Calculated properties

HSE06 gives Ba2Bi2O5 (P21/c) (remark: without LO-TO splitting) a highest-frequency Γ mode without LO–TO splitting of 606 cm^-1. PBEsol gives tetragonal Cd3AuBa (I4mm, no. 107) (remark: without LO-TO splitting) a highest-frequency Γ mode without LO–TO splitting of 135 cm^-1. r²SCAN gives Ni2GeO4 (Fd-3m) (remark: without LO-TO splitting) a highest-frequency Γ mode without LO–TO splitting of 740 cm^-1. r²SCAN predicts that cubic calcium metagermanate perovskite (remark: without LO-TO splitting) has a highest-frequency Γ mode without LO–TO splitting of 713 cm^-1. PET-MAD-S 1.6 (machine-learned potential) gives CuO (P42/mmc) (remark: without LO-TO splitting) a highest-frequency Γ mode without LO–TO splitting of 544 cm^-1. Experiment gives CuO (monoclinic (tenorite), C2/c) a highest zone-centre phonon of 625 cm⁻¹ (powder, 300 K, Raman spectroscopy). r²SCAN gives BaSrHf2O6 (Imm2) (remark: without LO-TO splitting) a highest-frequency Γ mode without LO–TO splitting of 817 cm^-1. r²SCAN predicts that kesterite-type copper zinc tin selenide (under biaxial strain of +1% in the (001) plane) (remark: without LO-TO splitting) has a highest-frequency Γ mode without LO–TO splitting of 222 cm^-1. As measured, unstrained Cu2ZnSnSe4 (I-4) has a highest zone-centre phonon of 236 cm⁻¹ (powder, Raman). r²SCAN+D3(BJ) gives dehydroxylated pyrophyllite (Al2Si4O11) (P-1) (remark: without LO-TO splitting) a highest-frequency Γ mode without LO–TO splitting of 1141 cm^-1. MACE-MPA-0 (machine-learned potential) predicts that tetragonal NiPtIrTa (I-4m2, no. 119) (remark: without LO-TO splitting) has a highest-frequency Γ mode without LO–TO splitting of 199 cm^-1. PET-OMAD-S (machine-learned potential) predicts that Mg4HgSTe4 (R3m) (remark: without LO-TO splitting) has a highest-frequency Γ mode without LO–TO splitting of 350 cm^-1. PBEsol predicts that Sr2Au2HfSe5 (C2/m) (remark: without LO-TO splitting) has a highest-frequency Γ mode without LO–TO splitting of 195 cm^-1. optB86b-vdW gives rhombohedral Sr2SBr2 (R-3m, no. 166) (remark: without LO-TO splitting) a highest-frequency Γ mode without LO–TO splitting of 230 cm^-1. r²SCAN predicts that Li4AgAu3O4 (C2/m) (remark: without LO-TO splitting) has a highest-frequency Γ mode without LO–TO splitting of 524 cm^-1. PBEsol gives orthorhombic ordered Mg0.5Cd0.5S (Pmmn, no. 59) (remark: without LO-TO splitting) a highest-frequency Γ mode without LO–TO splitting of 281 cm^-1. PBEsol gives trigonal Si6GeC5 (P31m, no. 157) (strained +4.5% in shear between [1-100] and [0001]) (remark: without LO-TO splitting) a highest-frequency Γ mode without LO–TO splitting of 810 cm^-1. r²SCAN predicts that orthorhombic zirconium fluoride (Fdd2, no. 43) (remark: without LO-TO splitting) has a highest-frequency Γ mode without LO–TO splitting of 660 cm^-1. PBEsol predicts that tetragonal InMgCa (P4/nmm, no. 129) (remark: without LO-TO splitting) has a highest-frequency Γ mode without LO–TO splitting of 238 cm^-1. r²SCAN predicts that monoclinic magnesium metastannate (P2_1/m, no. 11) (under uniaxial strain of -0.8% in the [010] direction) (remark: without LO-TO splitting) has a highest-frequency Γ mode without LO–TO splitting of 726 cm^-1. r²SCAN+D3(BJ) gives trigonal Pt2TiSe6 (P-3m1, no. 164) (under 2 GPa) (remark: without LO-TO splitting) a highest-frequency Γ mode without LO–TO splitting of 302 cm^-1. PBEsol predicts that orthorhombic PdRuLa2 (Amm2, no. 38) (remark: without LO-TO splitting) has a highest-frequency Γ mode without LO–TO splitting of 153 cm^-1. r²SCAN+D3(BJ)-ATM predicts that hexagonal SnBaTeO6 (P-6c2, no. 188) (remark: without LO-TO splitting) has a highest-frequency Γ mode without LO–TO splitting of 695 cm^-1. PET-OMAD-S (machine-learned potential) gives VW (Cmme) (remark: without LO-TO splitting) a highest-frequency Γ mode without LO–TO splitting of 269 cm^-1. SG4 predicts that orthorhombic CuK2I (Cmcm, no. 63) (remark: without LO-TO splitting) has a highest-frequency Γ mode without LO–TO splitting of 224 cm^-1. PET-OMat-S (machine-learned potential) gives monoclinic In2ZnCu2Se4S (Cm, no. 8) (remark: without LO-TO splitting) a highest-frequency Γ mode without LO–TO splitting of 297 cm^-1. PBEsol gives orthorhombic Ga4NAs3 (Pmm2, no. 25) (remark: without LO-TO splitting) a highest-frequency Γ mode without LO–TO splitting of 533 cm^-1. r²SCAN gives monoclinic YAcNa2S4 (P2/m, no. 10) (under 3 GPa) (remark: without LO-TO splitting) a highest-frequency Γ mode without LO–TO splitting of 290 cm^-1. HSE12 gives V2Ga3 (C2/m) (remark: without LO-TO splitting) a highest-frequency Γ mode without LO–TO splitting of 305 cm^-1. PBEsol predicts that monoclinic Au2MgGeS2Se2 (C2, no. 5) (remark: without LO-TO splitting) has a highest-frequency Γ mode without LO–TO splitting of 373 cm^-1. PBEsol predicts that LaMnCoP2 (I-4m2) (remark: without LO-TO splitting) has a highest-frequency Γ mode without LO–TO splitting of 437 cm^-1. r²SCAN predicts that tetragonal GaCaP (P4/nmm, no. 129) (remark: without LO-TO splitting) has a highest-frequency Γ mode without LO–TO splitting of 382 cm^-1. PET-OMat-S (machine-learned potential) gives CuInSe2 (P3m1) (remark: without LO-TO splitting) a highest-frequency Γ mode without LO–TO splitting of 212 cm^-1. In the lab, CuInSe2 (I-42d) shows a highest zone-centre phonon of 212 cm⁻¹ (unpolarised far-infrared reflectivity). PBEsol predicts that tetragonal Sn4CuNi (P4/mmm, no. 123) (strained +1.2% in shear between [110] and [001]) (remark: without LO-TO splitting) has a highest-frequency Γ mode without LO–TO splitting of 174 cm^-1.